First-principles data

crystal; symmetry; system; method; remark; result; experimental value
FeSb (iron antimonide); #194; (10-10) facet, 10.3-Å-thick slab; PBE; doubtful: it includes the strain energy of another functional's geometry; surface energy σ 1.2 J/m^2; -
CoNiSi4 (cobalt nickel silicide); #12; (100) facet, 12.3-Å-thick slab; WC; doubtful: it includes the strain energy of another functional's geometry; surface energy σ 1.5 J/m^2; -
BiSbTe3; #12; -; PBE+D3(BJ); -; ΔEf -0.2 eV atom⁻¹; -
Co-Pt-Cu compound CoPtCu; #156; (11-20) facet, 5.3-Å-thick slab; PBE; -; net magnetic moment μ 0.7 Bohr magnetons per atom; -
hcp Ag; P63/mmc; (11-20) surface, 5.7 Å film; PBE; -; electronic DOS in a window of about ±0.2 eV centered on the Fermi energy 0.377 states/eV per atom; -
HfCl4 (hafnium chloride); #13; -; PBE+D3(BJ); -; "a-axis lattice constant 6.312 Å; lattice parameter b 7.385 Å; lattice parameter c 6.176 Å; ρ 3.900 g/cm3; average nearest-neighbour interatomic distance 2.376 Å; lattice angle β of the conventional cell 108.7 °"; a = 6.327, b = 7.377, c = 6.2 Å (diffraction, on the paper's own axes), density = 3.9 g/cm³
Ti3CN2; I4/mmm; (001) surface, 12.7 Å film; RPBE; -; electronic DOS in a window of about ±0.2 eV centered on the Fermi energy 0.360 states/eV per atom; -
PbSi5; P3m1; -; PBEsol; -; "a-axis lattice constant 3.988 Å; lattice parameter c 9.895 Å"; -
ReMoS3Te; #156; tellurium-site bismuth, sublattice concentration 1/4; PBE+D3(BJ); -; "a-axis lattice constant 3.191 Å; lattice parameter c 12.65 Å; average bond length at the dopant site (3 nearest neighbors) 2.932 Å; volume change per atom 0.690 %"; -
4H-SiC; -; -; PBE; -; ΔEf -0.3 eV atom⁻¹; formation enthalpy = -66.6 kJ/mol (4H)
Zn2SnGeS6; R3; -; PBE+D3(BJ); -; ΔEf -0.5 eV atom⁻¹; -
Th2S3-type Ti2O3; #62; (100) facet, 11.8-Å-thick slab; PBE; -; "average nearest-neighbour interatomic distance 2.001 Å; geometric slab thickness excluding atomic radii 12.36 Å; minimum distance between any two atoms 1.845 Å"; -